Simulation summary

Calculations on Ba3STe2 [I4/mmm] with DFT (PBEsol) yield a single-crystal elastic constant C13 of 10.83 GPa, a single-crystal elastic constant C33 of 86.38 GPa, a single-crystal elastic constant C44 of 12.60 GPa, a ν_VRH of 0.263, a polycrystalline longitudinal sound velocity of 3.499 km s⁻¹ and a S-wave velocity of the polycrystalline material of 1.986 km s⁻¹. Calculations on Zn5Se2Te3 [I-4m2, #119] with hybrid DFT (HSE06) yield a bulk elastic modulus of 53 GPa. With rVV10, we obtain for HgCdS2 [C2, #5] an ω_max(Γ) of the simulation cell of 307.4 cm⁻¹ and an excess enthalpy over a mechanical mixture of P3221 HgS and P3221 CdS of 15.14 meV/atom. Calculations on ilmenite-type NbNaO3 with SOGGA11 (remark: without LO-TO splitting) yield a highest Γ-point phonon frequency of 783 cm⁻¹. With PET-OMAD-S (machine-learned potential), we obtain for Sn3Pt4Ti4Si [Amm2, #38] a lowest q = 0 optical phonon frequency ν_opt (minus sign if imaginary) of 73.04 cm⁻¹, an average lattice thermal conductivity at room temperature of 10.73 W/mK and a directionally averaged lattice thermal conductivity at room temperature without isotope scattering of 10.87 W/mK. Calculations on WMg3N3 [Cmcm, #63] with PET-MAD-S 1.6 (machine-learned potential) yield a Hill shear modulus of 96.20 GPa, a Young's modulus E in the Hill approximation of 226.4 GPa, a ν_VRH of 0.177, a polycrystalline longitudinal sound velocity of 6.351 km s⁻¹, a S-wave velocity of the polycrystalline material of 3.979 km s⁻¹ and a Debye temperature derived from elastic moduli of 575.3 K. Calculations on CoHf4Si [I422, #97] with DFT (PBEsol) yield a single-crystal elastic constant C33 of 160.3 GPa, a single-crystal elastic constant C44 of 55.41 GPa, a direction-averaged ω_p of 2.792 eV, an ab-plane unscreened plasma frequency of 1.909 eV, a Drude ħω_p (c-axis component) of 4.013 eV and a ρ_0λ averaged over transport directions of 16.86 10⁻¹⁶ Ω m². Calculations on Rh2Ti [Cmmm, #65] ((001) plane strained biaxially by +1%) with DFT (r2SCAN) (remark: without LO-TO splitting) yield a highest Γ-point phonon frequency of 268 cm⁻¹. With hybrid DFT (HSE06), we obtain for MgAg2SiS4 [I-4] a lowest q = 0 optical phonon frequency ν_opt (minus sign if imaginary) of 37.14 cm⁻¹. With hybrid DFT (HSE06), we obtain for Cd4HgSSe4 [R3m, #160] (lattice fixed to that of HgZn4SSe4) (remark: without LO-TO splitting) a highest Γ-point phonon frequency of 344 cm⁻¹. With hybrid DFT (HSE06), we obtain for SrBaSeTe [R3m, #160] a volume of 36.9 Å3/atom. With hybrid DFT (HSE06), we obtain for Zn3WTi4 [P4/mmm, #123] a calculated band gap of 0.00 eV. In the lab, Ca4LiB3N6 (Im-3m) shows a volume of 12.86 Å³/atom (diffraction). With DFT (r2SCAN), we obtain for Ca4LiB3N6 [Im-3m, #229] a volume of 12.7 Å3/atom. With DFT (PBEsol), we obtain for Al3Ni5 [Im-3m, #229] an electronic density of states near the Fermi level (within about 0.2 eV) of 0.586 states/eV per atom. With r2SCAN+SOC, we obtain for VLiCsKTe4 [I-4, #82] a CBM effective mass of 1.36 m₀. Calculations on GaTi4Si [I422, #97] with DFT (PBEsol) yield a volume of 15.6 Å3/atom. With DFT (PBEsol), we obtain for Zr4Sn3HfO2 [Fmmm, #69] a Debye temperature derived from elastic moduli of 316.6 K. Calculations on Bi2MgCaRb2 [P-4m2, #115] with DFT (LDA) yield a volume of 36.3 Å3/atom. As measured, unstrained Ca2SiO4 (P21/c) has a volume of 12.37 Å³/atom (diffraction). Calculations on K2NiF4-type Ca2SiO4 [I4/mmm, #139] (+0.8% strain applied along the [110] axis) with DFT (PBEsol) yield a volume of 10.6 Å3/atom. Calculations on ZrHfCSe [P6_3mc, #186] (lattice fixed to that of HfZrCS) with rev-vdW-DF2 yield a calculated band gap of 0.00 eV. Calculations on BaAuSn [P63/mmc] (+1.5% biaxial strain in the (11-20) plane) with DFT (r2SCAN) yield a lowest q = 0 optical phonon frequency ν_opt (minus sign if imaginary) of 36.16 cm⁻¹. With TM, we obtain for Sr2NbO4 [I4/mmm] (at 10 GPa) an electronic density of states near the Fermi level (within about 0.2 eV) of 0.382 states/eV per atom. Calculations on Y4RuCo [I422] with DFT (r2SCAN) yield a lowest q = 0 optical phonon frequency ν_opt (minus sign if imaginary) of 63.64 cm⁻¹. With DFT (r2SCAN), we obtain for Hf4Ti4BiAsSb2 [Amm2] a volume of 19.7 Å3/atom.